Computed values

crystal & space group & case & method & result & measured \\
\hline
BiCoO2S & Pmm2 & at 1.5 GPa & rev-vdW-DF2 & largest spin moment on one atom 1.716 μB & - \\
Ag$_{3}$Ga$_{4}$ & #38 & - & r2SCAN & theoretical band gap 0.00 eV & - \\
orthorhombic perovskite MgGeO$_{3}$ & - & uniaxially strained by +1.5% along [001] & HSE06@PBE & theoretical smallest direct gap 4.573 eV & unstrained MgGeO3 (Pbca): optical gap 5.68 eV (polycrystal, 295 K, diffuse reflectance) \\
Ga$_{2}$NAs & #160 & uniaxially strained by +0.75% along [1$\bar{1}$00] & PBE & mean transverse strain -0.202 % & - \\
Pd5In3 & Pbam & +1% biaxial strain in the (010) plane, other dimensions held & PBE & density of states within about 0.4 eV of the Fermi level 0.353 states/eV per atom; energy relative to the unstrained cell 2.962 meV/atom; mean in-plane stress, positive in tension 2.622 GPa & - \\
Cd$_{2}$ZnCl$_{6}$ & #12 & - & LDA & electron effective mass 0.32 electron masses & - \\
ordered Ga$_{0.875}$Al$_{0.125}$P & #115 & (001)-plane biaxial strain: +2.4% & PBEsol & electron effective mass 0.32 electron masses & - \\
ordered Cd$_{0.4}$Hg$_{0.6}$Se$_{0.4}$Te$_{0.6}$ & #44 & - & PBEsol & volume 32.1 Å³ per atom & - \\